DFT results

r²SCAN+rVV10 run on FeSeS [Pbca, no. 61], (011) surface, no spin finished: surface energy σ = 1.51 J/m^2
r2SCAN run on technetium hydride Tc3H [R-3c, no. 167], (11-23) surface finished: vacuum work function = 4.72 eV
r2SCAN run on Al5RhTe3O18 [Cmm2], (010) surface (remark: may be polar) finished: surface energy σ = 1.52 J/m^2
r2SCAN run on ordered Rb0.5K0.5AlO2 [Pbca, no. 61] finished: calculated VBM–CBM gap = 4.88 eV
Boltzmann equation in r²SCAN+rVV10 run on KAl3SnP4 [P3m1] finished: fraction of the phonon thermal conductivity carried by interband tunneling at 300 K (r2SCAN BTE) = 1.81 %, lattice thermal conductivity anisotropy κ_max/κ_min at 300 K (dispersion-corrected r2SCAN) = 13.4, lowest directional κ_L at 300 K (r2SCAN+vdW) = 1.14 W/m·K, r2SCAN+vdW average phonon linewidth-to-frequency ratio at 300 K = 0.6 %, isotropic average of the lattice thermal conductivity tensor at 300 K (Boltzmann transport, r2SCAN meta-GGA) = 10.55 W/m·K
r²SCAN+U run on CdVO3 [Cmcm] finished: ρ_calc = 4.34 g/cm3, decomposition energy ΔE_d (compound minus competing phases) = 24 meV/atom
HSE06 run on delafossite InCuO2 finished: Raman scattering efficiency of the strongest peak above 50 cm⁻¹ (HSE06) = 19.1 10⁻⁹ per cm and steradian, sum of HSE06 scattering efficiencies of all Raman peaks above 50 cm⁻¹ excluding longitudinal optical phonons = 32.0 10⁻⁹ per cm and steradian, area of the most intense Raman band as a percentage of the total spectral area (HSE06) = 60 %, maximum phonon frequency ω_max at Γ (HSE06, no NAC) = 675 cm-1; vs observed: highest zone-centre phonon 678 cm⁻¹ (3-layer polytype, powder, Raman)
r²SCANh run on copper aluminum arsenide CuAlAs2 [P-421m, no. 113] (remark: without LO-TO splitting) finished: highest Γ-point phonon frequency = 343 cm-1
r²SCAN with the gap of HSE06, with independent particles run on ordered Ga0.5Al1.5O3 [P-1, no. 2] finished: imaginary part of the film's refractive index at 193 nm = 0.08, refractive index n of the film at 193 nm = 1.99
HSE06 run on Ag3BO3 [R-3c, no. 167] finished: E_f = -0.94 eV/atom
r2SCAN run on CrVWO6 [P42nm] finished: E_f = -2.47 eV/atom
Boltzmann equation in PET-MAD, on a structure that the potential relaxed and DFT didn't run on gallium aluminum oxide GaAlO3 [C2/m, no. 12], temperature: 300 finished: average lattice thermal conductivity at 300 K from the Boltzmann transport equation with a machine-learned potential = 25.05 W/m·K, maximum directional lattice thermal conductivity κ_lat at T = 300 K (BTE with MLIP force constants) = 33.83 W/m·K, lowest directional lattice thermal conductivity at 300 K from the Boltzmann transport equation with a machine-learning interatomic potential = 18.25 W/m·K, MLIP-based Boltzmann-transport lattice thermal conductivity anisotropy (highest/lowest direction) at 300 K = 1.85, direction-averaged LTC in the isotopically pure limit at 300 K (MLP-based phonon BTE) = 25.41 W/m·K, average fractional linewidth Γ/ω at T = 300 K from the phonon BTE with an ML potential = 0.95 %